When HfGe2 (Cmcm) is calculated with GGA-PBEsol, the heat of formation is -0.6 eV per atom.
When Pt2S2SeTe (P3m1, No. 156) (1/1 SL) is calculated with r²SCAN+D3(BJ), the V/N is 20 A^3/atom.
When CaFe2Ni3 (P6/mmm, No. 191) is calculated with TPSS, the average DOS within approximately ±0.4 eV of the Fermi level is 0.717 states/eV per atom, the DOS spin polarization near EF is -59.21 % and the maximum site-projected spin moment is 2.771 μ_B.
We ran PBEsol+D3(BJ) on MgAu2Ga (P63/mmc) and found that its average DOS within approximately ±0.4 eV of the Fermi level is 0.213 states/eV per atom.
When Al3Co2Fe2Si (P4mm, No. 99) (2/2 SL) is calculated with GGA-PBEsol, the V/N is 11 A^3/atom.
When GdLuO3 (P-3m1) (2 + 2 superlattice) is calculated with MACE-MPA-0 (machine-learned potential), the incompressibility is 155 GPa.
When GeRu2SiZr (Pmmn, No. 59) (2/2 SL) is calculated with HSE, the calculated electronic band gap is 0.0 eV.
We ran HSE on AlAuCuSc4Zn (P3m1, No. 156) (3/3 SL) and found that its V/N is 19 A^3/atom.
We ran GGA-PBEsol on B2PuRh3 (P6/mmm, No. 191) and found that its V/N is 13 A^3/atom.
We ran PET-MAD-S 1.6 (machine-learned potential) on CGaNbTa (Pm, No. 6) (1/1 SL) and found that its G_VRH is 100.2 GPa, its modulus of elasticity (Hill average) is 252.5 GPa, its ν_VRH is 0.260, its polycrystalline longitudinal sound velocity is 5.464 km/s, its isotropic aggregate VS is 3.112 km/s and its θD^el is 424.6 K.
We ran r²SCAN on GeMnMoV (F-43m, No. 216) (remark: not the ground state; doubtful) and found that its average DOS within approximately ±0.4 eV of the Fermi level is 0.483 states/eV per atom, its DOS spin polarization near EF is -79.91 % and its maximum site-projected spin moment is 2.384 μ_B.
When CuPtCo2O4 (P2/c) (2 + 2 superlattice) is calculated with vdW-DF3-opt2, the average DOS within approximately ±0.4 eV of the Fermi level is 0.473 states/eV per atom.
We ran DFT-LDA on NbPd6Ta (Pmm2, No. 25) (1/1 SL) and found that its average DOS within approximately ±0.4 eV of the Fermi level is 0.567 states/eV per atom.
We ran MACE-MPA-0 (machine-learned potential) on CrFeIr2 (Pmm2) and found that its V/N is 13 A^3/atom.
We ran SOGGA on AgAuIn4 (P-6m2) (3 + 3 superlattice) (remark: doubtful: the k-mesh, or the interpolation on it, may be too coarse) and found that its average DOS within approximately ±0.4 eV of the Fermi level is 0.327 states/eV per atom.
We ran EAM (force field) on AgAuPt6 (P4/mmm, No. 123) (1/1 SL) and found that its incompressibility is 254 GPa.
We ran WC on chalcopyrite AgAlS2 and found that its calculated electronic band gap is 1.8 eV. Measurements on it find a band gap of 3.13 eV (single crystal, room-temperature gap).
We ran SevenNet-l3i5 (machine-learned potential) on TaNb2In (P2/c) (2 + 2 superlattice) and found that its incompressibility is 143 GPa.
We ran GGA-PBEsol on Ge5Pb (P21/m, No. 11) and found that its heat of formation is 0.1 eV per atom.
We ran PET-OMat-S (machine-learned potential) on GeIr (P63/mmc, No. 194) and found that its G_VRH is 63.33 GPa, its modulus of elasticity (Hill average) is 170.4 GPa, its C11 is 216.3 GPa, its C12 is 160.0 GPa, its C13 is 132.5 GPa and its C33 is 407.2 GPa.
We ran GGA-PBEsol on AgAuCa4N2 (C2/m, No. 12) (2/2 SL) and found that its V/N is 19 A^3/atom.
When a two-dimensional crystal of As2STe2 (parallel bilayer, Te-on-Te stacking) is calculated with sX-LDA, the calculated electronic band gap is 1.0 eV.
We ran vdW-DF-cx on BaCu2In2Mg4Sr (P4mm, No. 99) (2/2 SL) (remark: doubtful: it includes the strain energy of another functional's geometry) and found that its heat of formation is -0.2 eV per atom.
When L21 AlCo2Fe is calculated with DFT-LDA, the V/N is 11 A^3/atom.
When Cr4BC (P4/nbm) (1 + 1 superlattice) is calculated with DFT-LDA, the average DOS within approximately ±0.4 eV of the Fermi level is 0.868 states/eV per atom.
When NiPdSi (P4/nmm, No. 129) is calculated with PBEsol+DMFT, the maximum PM-phase persistent d-shell moment is 0.017 μ_B, the highest instantaneous on-site magnetic moment of the d electrons is 0.955 μ_B and the quasiparticle mass enhancement is 1.096.
When Fe2Ni2TaZn (Imm2, No. 44) (1/1 SL) is calculated with DFT-LDA (remark: doubtful), the heat of formation is -0.2 eV per atom.
We ran HISS on CuP2U (P4/nmm, No. 129) and found that its average DOS within approximately ±0.4 eV of the Fermi level is 0.248 states/eV per atom, its DOS spin polarization near EF is 27.10 % and its maximum site-projected spin moment is 1.904 μ_B.
When CoRu2Sc3 (P4/mmm, No. 123) is calculated with GGA-PBEsol, the average DOS within approximately ±0.4 eV of the Fermi level is 0.819 states/eV per atom.
We ran r²SCAN on CaCoGeRuSi (P4mm, No. 99) (2/2 SL) and found that its heat of formation is -0.6 eV per atom.
We ran HSE on NbVC2 (Pmmn) (2 + 2 superlattice) and found that its average DOS within approximately ±0.4 eV of the Fermi level is 0.354 states/eV per atom.
We ran GGA-PBEsol on TaTiCo2Pt2Al2 (P2/m) (2 + 2 superlattice) and found that its average DOS within approximately ±0.4 eV of the Fermi level is 0.756 states/eV per atom.